First-principles data

r2SCAN meta-GGA gives Ru7Rh [No. 38] a lattice constant a of 2.707 Å, a lattice constant b of 8.549 Å, a lattice constant c of 9.382 Å, a density of 12.40 g/cm³, a mean distance to the nearest neighbour of 2.634 Å and a shortest distance from Rh to its first shell of neighbours of 2.660 Å. DFT (PBE) predicts that Tm2LaNi2Sn7 [No. 65] has a lattice constant a of 4.654 Å, a lattice constant b of 27.27 Å and a lattice constant c of 4.530 Å. PBE+D3(BJ) gives WSnS3Se [No. 156] ((0001) in-plane biaxial strain of +1%) a lattice constant a of 3.389 Å, a lattice constant c of 12.37 Å, a density of 6.447 g/cm³, a mean distance to the nearest neighbour of 2.537 Å, a shortest distance from W to its first shell of neighbours of 2.464 Å and a longest distance from W to its first shell of neighbours of 2.465 Å. DFT (PBE) predicts that Ti3AlB [No. 221] has a lattice constant a of 4.269 Å, a density of 3.871 g/cm³ and a mean distance to the nearest neighbour of 2.312 Å. DFT (PBE) predicts that epsilon-Ag3Sn [No. 59] ((001) in-plane biaxial strain of -0.75%) has a lattice constant a of 4.852 Å, a lattice constant b of 6.043 Å, a lattice constant c of 5.279 Å, a density of 9.489 g/cm³, a mean distance to the nearest neighbour of 2.981 Å and a shortest distance from Sn to its first shell of neighbours of 2.995 Å. Experimentally, Ag3Sn (Pmmn) has a = 4.78, b = 5.968, c = 5.184 Å (diffraction, on the paper's own axes). Experimentally, unstrained Ag3Sn (Cu3Ti type (oP8), Pmmn) has a density of 9.93 g/cm³. r2SCAN meta-GGA predicts that GaAlAs2 [No. 164] has a lattice constant a of 3.774 Å, a lattice constant c of 6.057 Å, a density of 5.479 g/cm³ and a mean distance to the nearest neighbour of 2.641 Å. DFT (PBEsol) predicts that CuPt-ordered InAlP2 (pressure: 2 GPa) has a lattice constant a of 3.976 Å, a lattice constant c of 19.50 Å, a density of 3.802 g/cm³, a mean distance to the nearest neighbour of 2.388 Å, a shortest distance from In to its first shell of neighbours of 2.481 Å and a longest distance from In to its first shell of neighbours of 2.525 Å. PBE+U gives RbMgNiF6 [No. 74] a lattice constant a of 7.202 Å, a lattice constant b of 7.372 Å and a lattice constant c of 10.23 Å. PBE+U predicts that Ba2NiAs2O8 [No. 12] has a lattice constant a of 12.53 Å, a lattice constant b of 5.425 Å, a lattice constant c of 7.167 Å and a β of the conventional cell of 107.1 °. PBE+U predicts that KMn7O12 [No. 204] has a lattice constant a of 7.482 Å. rev-vdW-DF2 predicts that AlB5N3P3 [P-6m2] has a lattice constant a of 3.013 Å, a lattice constant c of 19.69 Å, a density of 2.317 g/cm³ and a mean distance to the nearest neighbour of 1.743 Å. DFT (PBEsol) predicts that Hf3Sn3N8 [R-3m] (+2% biaxial strain in the (11-20) plane) has a lattice constant a of 6.471 Å, a lattice constant c of 15.88 Å, a density of 8.824 g/cm³, a mean distance to the nearest neighbour of 2.135 Å, a shortest distance from Hf to its first shell of neighbours of 2.183 Å and a longest distance from Hf to its first shell of neighbours of 2.203 Å. DFT (PBE) predicts that PbZrO3 [No. 38] (uniaxial strain ε = -1.6% along [100]) has a lattice constant a of 4.087 Å, a lattice constant b of 5.944 Å, a lattice constant c of 6.100 Å, a density of 7.763 g/cm³, a mean distance to the nearest neighbour of 2.097 Å and a shortest distance from Pb to its first shell of neighbours of 2.361 Å. Measurements on PbZrO3 (Amm2) find a = 4.134, b = 5.89, c = 5.897 Å (diffraction, on the paper's own axes). Measurements on unstrained PbZrO3 (Pbam) find a density of 8.3 g/cm³. DFT (PBEsol) predicts that WMoCo6 [No. 187] ((0001) in-plane biaxial strain of +1%) has a lattice constant a of 5.101 Å, a lattice constant c of 4.020 Å, a density of 11.61 g/cm³, a mean distance to the nearest neighbour of 2.480 Å, a shortest distance from W to its first shell of neighbours of 2.520 Å and a longest distance from W to its first shell of neighbours of 2.551 Å. r2SCAN meta-GGA gives SnSi2CGe2 [No. 8] ((001) in-plane biaxial strain of -1.2%) a lattice constant a of 12.40 Å, a lattice constant b of 3.638 Å, a lattice constant c of 5.416 Å, a density of 4.952 g/cm³, a mean distance to the nearest neighbour of 2.128 Å and a shortest distance from Si to its first shell of neighbours of 1.884 Å. DFT (PBEsol) gives Y2Ti2O3S3 [P-4m2] (at 7.5 GPa) a lattice constant a of 3.608 Å, a lattice constant c of 11.90 Å, a density of 4.477 g/cm³, a mean distance to the nearest neighbour of 2.172 Å, a shortest distance from Ti to its first shell of neighbours of 1.868 Å and a longest distance from Ti to its first shell of neighbours of 2.313 Å. DFT (PBE) predicts that MgAgAs-type LuAuSn (pressure: 1 GPa) has a lattice constant a of 6.632 Å, a density of 11.17 g/cm³, a mean distance to the nearest neighbour of 2.872 Å, a shortest distance from Au to its first shell of neighbours of 2.872 Å, a longest distance from Au to its first shell of neighbours of 2.872 Å and a change in volume of -1.139 %. In experiments on LuAuSn (MgAgAs type, F-43m) at ambient pressure, a = 6.565 Å. r2SCAN meta-GGA gives Lu2TaNbO8 [No. 71] (uniaxial strain ε = +2.4% along [001]) a lattice constant a of 6.372 Å, a lattice constant b of 6.854 Å, a lattice constant c of 7.200 Å, a density of 7.940 g/cm³, a mean distance to the nearest neighbour of 2.017 Å and a shortest distance from Ta to its first shell of neighbours of 1.954 Å. DFT (PBE) predicts that NaAg4Sb2 [No. 166] has a lattice constant a of 4.730 Å, a lattice constant c of 25.28 Å, a density of 7.098 g/cm³ and a mean distance to the nearest neighbour of 2.912 Å. DFT (PBE) predicts that Au7Cu3 [No. 5] ((100) in-plane biaxial strain of -1.5%) has a lattice constant a of 10.09 Å, a lattice constant b of 4.920 Å, a lattice constant c of 7.131 Å, a density of 15.72 g/cm³, a mean distance to the nearest neighbour of 2.708 Å and a shortest distance from Cu to its first shell of neighbours of 2.661 Å. DFT (PBE) predicts that Ag2ZnO2 [P21/c] (-2% biaxial strain in the (100) plane) has a lattice constant a of 8.650 Å, a lattice constant b of 5.652 Å, a lattice constant c of 6.111 Å, a density of 6.970 g/cm³, a mean distance to the nearest neighbour of 2.055 Å and a shortest distance from O to its first shell of neighbours of 1.945 Å. DFT (PBE) predicts that PdCuAl4 [No. 123] has a lattice constant a of 4.195 Å, a lattice constant c of 5.797 Å, a density of 4.523 g/cm³ and a mean distance to the nearest neighbour of 2.536 Å. PBE+U gives TmCoO3 [Pnma] a lattice constant a of 5.452 Å, a lattice constant b of 7.339 Å and a lattice constant c of 5.099 Å. Measurements on it find a = 5.413, b = 7.328, c = 5.105 Å (diffraction, on the paper's own axes). DFT (PBE) gives cubic BaZrO3 [Pm-3m] (-2% biaxial strain in the (111) plane) a lattice constant a of 4.194 Å, a density of 6.231 g/cm³, a mean distance to the nearest neighbour of 2.264 Å, a shortest distance from O to its first shell of neighbours of 2.097 Å, a longest distance from O to its first shell of neighbours of 2.097 Å and a strain normal to the (111) plane of 1.526 %. As measured, unstrained BaZrO3 (cubic perovskite, Pm-3m) has a = 4.193 Å. As measured, unstrained BaZrO3 (cubic, Pm-3m) has a density of 6.26 g/cm³ (theoretical density).